{"formula": "orthorhombic GaScTe₃", "sg": "Cmc2₁, #36", "xc": "PET-OMat-S+D3(BJ) (machine-learned potential)", "atomic volume [Å³/atom]": 30.0}
{"formula": "PbSnSe2", "sg": "R3m", "xc": "r2SCAN", "atomic volume [Å³/atom]": 29.8}
{"formula": "O3-sodium cobalt oxide", "case": "+2% equibiaxial strain in (0001)", "xc": "PET-MAD-S 1.6+D3(BJ) (machine-learned potential)", "atomic volume [Å³/atom]": 9.4}
{"formula": "hexagonal RuMg₃", "sg": "P6₃/mmc, #194", "xc": "HSE06", "atomic volume [Å³/atom]": 17.3}
{"formula": "cubic In₂Pt", "sg": "Fm-3m, #225", "case": "-1.2% equibiaxial strain in (111)", "xc": "LAK", "atomic volume [Å³/atom]": 22.9, "experiment": "unstrained In2Pt (Fm-3m): volume = 21.37 Å³/atom (diffraction)"}
{"formula": "rhombohedral Al₄BSb₅", "sg": "R3m, #160", "xc": "HSE06", "atomic volume [Å³/atom]": 27.1}
{"formula": "monoclinic AuCu₃Ba₈", "sg": "C2/m, #12", "xc": "r2SCAN", "atomic volume [Å³/atom]": 40.9}
{"formula": "orthorhombic ZnPtTi", "sg": "Cmcm, #63", "xc": "SevenNet-l3i5 (machine-learned potential)", "atomic volume [Å³/atom]": 15.7}
{"formula": "tetragonal ordered BeS₀.₅Se₀.₅", "sg": "I-42d, #122", "case": "at 8 GPa", "xc": "SevenNet-l3i5 (machine-learned potential)", "atomic volume [Å³/atom]": 14.6}
{"formula": "famatinite In₀.₂₅Ga₀.₇₅As", "xc": "HSE06", "atomic volume [Å³/atom]": 24.2}
{"formula": "trigonal Al₂Pt₂LaSc", "sg": "P-3m1, #164", "case": "at 12 GPa", "xc": "r2SCAN+SOC", "atomic volume [Å³/atom]": 18.3}
{"formula": "VTi2SiC4", "sg": "P3m1", "case": "-1.5% uniaxial strain along [11-20]", "xc": "GFN1-xTB (tight binding)", "atomic volume [Å³/atom]": 11.2}
{"formula": "LaAuN", "sg": "P4/nmm", "xc": "HISS", "atomic volume [Å³/atom]": 18.3}
{"formula": "cubic SnFeRuZr", "sg": "F-43m, #216", "case": "uniaxially strained by +2.4% along [110]", "xc": "HSEsol", "atomic volume [Å³/atom]": 15.6}
{"formula": "trigonal Mo₃TiSe₂Te₆", "sg": "P3m1, #156", "case": "uniaxially strained by +1% along [1-100]", "xc": "rVV10", "atomic volume [Å³/atom]": 25.8}
{"formula": "beta-magnesium silicide", "case": "at 1.5 GPa", "xc": "SG4", "atomic volume [Å³/atom]": 20.5, "experiment": "Mg2Si (Fm-3m) at ambient pressure: volume = 21.34 Å³/atom (diffraction)"}